Compound & Symmetry & Case & measured & Functional & Remark & Result \\
\hline
MoFe$_{2}$B$_{4}$ & #71 & - & - & r²SCAN & - & bulk modulus B$_{0}$ 261 GPa \\
SrMgCrF$_{7}$(100) & #14 & - & - & r2SCAN+U & - & surface energy γ 0.6 J/m² \\
Ga$_{2}$SnTe & #122 & - & - & Boltzmann equation in r2SCAN & - & fractional contribution of intermode tunnelling to κ$_{ph}$ at room temperature from the phonon Boltzmann equation in r2SCAN 1.00 %; highest-to-lowest directional ratio of lattice thermal conductivity κ$_{l}$ at room temperature obtained by solving the BTE with r2SCAN force constants 1.12; κ$_{lat}$ along the lowest-conductivity axis (T = 300 K, BTE, r²SCAN) 8.24 W/m-K; mean phonon Γ/ω at room temperature (r2SCAN BTE) 1.10 %; avg. lattice thermal conductivity (LTC) at room temperature with the r2SCAN meta-GGA 8.9 W/m-K \\
zinc-blende gallium arsenide & #216 & - & volume = 22.59 Å³/atom (diffraction) & r²SCAN & - & V/N 23 A^3/atom \\
LuBiO$_{2}$ & #166 & - & - & r²SCAN & - & calculated band-gap energy 0.0 eV \\
Mg$_{2}$Cd$_{2}$TeSe$_{3}$ & #5 & - & - & r2SCAN+rVV10 & - & V/N 29 A^3/atom \\
KCdScTe$_{3}$ & #63 & - & - & r2SCAN+rVV10 & - & ρ$_{calc}$ 5.03 g/cm3; energy above the convex hull of competing phases 39 meV/atom; atomization energy per atom 3.45 eV atom⁻¹ \\
Bi3ScS6 & R-3 & - & - & HSE & - & calculated band-gap energy 2.6 eV \\
ErNiRu & Imma & - & - & r²SCAN & - & ρ$_{calc}$ 11.34 g/cm3; energy above the convex hull of competing phases 3 meV/atom; D(E$_{F}$) 0.85 per eV per atom \\
YIn$_{3}$N$_{4}$ & #8 & - & - & HSE & - & formation energy per atom -0.3 eV atom⁻¹ \\
manganochromite (manganese chromite) & - & - & - & r2SCAN, by a search for non-collinear orders & - & net magnetisation with non-collinear spins allowed 0.20 μB per formula unit \\
KCuZrSe$_{3}$ & #63 & - & - & HSE & - & κ$_{L}$ along the highest-κ$_{L}$ direction (BTE, HSE06, 300 K) 1.96 W/m-K; HSE06 isotope effect P = κ$_{pure}$/κ$_{nat}$ − 1 on the lattice thermal conductivity at room temperature 0.47 % \\
SrGaAsO & P63mc & (21-30) surface & - & r²SCAN & - & surface energy γ 0.8 J/m² \\
Ta$_{4}$CN & #164 & - & - & r²SCAN & - & current spin polarisation (positive for majority spin) 0.00 %; min. plasma freq. over all directions 5.18 eV; maximum directional plasma frequency ω$_{p}$,max 6.06 eV; ρλ product 11.4 10⁻¹⁶ Ω m²; ρλ along the best axis 9.6 10⁻¹⁶ Ω m²; resistivity–mean free path product along the least favorable axis 12.6 10⁻¹⁶ Ω m² \\
NiRu$_{3}$Al$_{4}$ & #229 & - & - & r²SCAN & - & bulk modulus B$_{0}$ 211 GPa \\
Mg$_{2}$TaN$_{3}$ & #36 & - & - & derived from AMSET without the carriers' screening of phonons (r2SCAN's bands fitted to HSE06's, with spin-orbit coupling), and from the phonons' Boltzmann equation (r2SCAN+rVV10) & - & figure of merit zT at 900 K and optimal hole doping, with κ$_{l}$ scaled from its 300 K value 0.055 \\
pseudobrookite-type cobalt dititanate & - & temperature: 300 & - & Boltzmann equation in the hybrid HSE06 & - & mean relative phonon linewidth at room temperature (BTE, HSE06) 3.33 %; κ$_{C}$/(κ$_{P}$ + κ$_{C}$) at room temperature (phonon BTE, HSE06) 8.66 % \\
platinum digermanide & #225 & - & - & r²SCAN & - & bulk modulus B$_{0}$ 130 GPa \\
Ra$_{4}$Hf$_{3}$TiO$_{12}$ & #123 & - & - & Meep, on r2SCAN with the gap of HSE06 & - & flat-lens zone efficiency at λ = 532 nm 35.7 % \\
YPd2Ge & Pnma & - & - & r²SCAN & - & ρ$_{calc}$ 8.53 g/cm3; energy above the convex hull of competing phases -14 meV/atom; atomization energy per atom 4.99 eV atom⁻¹; D(E$_{F}$) 0.34 per eV per atom \\
Y$_{6}$CoBi$_{2}$ & #189 & - & - & r²SCAN & - & calculated band-gap energy 0.0 eV \\
BaMnTeO$_{6}$ & #149 & - & - & r²SCAN & without scattering by spins & lattice contribution to the thermal conductivity along a at room temperature (Boltzmann transport, r2SCAN functional) 9.79 W/m-K; b-axis lattice thermal conductivity at room temperature from the Boltzmann transport equation with r2SCAN 9.79 W/m-K; r2SCAN BTE lattice thermal conductivity along c at room temperature 4.84 W/m-K; isotropic average of the lattice thermal conductivity tensor at room temperature without isotopic disorder (phonon Boltzmann equation, r2SCAN meta-GGA) 8.23 W/m-K; phonon thermal conductivity κ$_{ph}$ in the direction where it is highest, from the Boltzmann equation with r2SCAN at room temperature 9.79 W/m-K \\
Zr8O2N3 & R-3m & - & - & r²SCAN & - & net spin moment 0.0 μ_B/atom \\
rock-salt tantalum carbide & #225 & - & - & HSE06, intrinsic part, bands filled at 300 K & - & spin Hall conductivity σ$_{SH}$ from the HSE06 hybrid functional -246 ħ/e S/cm; SHC for spin along the spin-current direction (HSE06) 0 ħ/e S/cm \\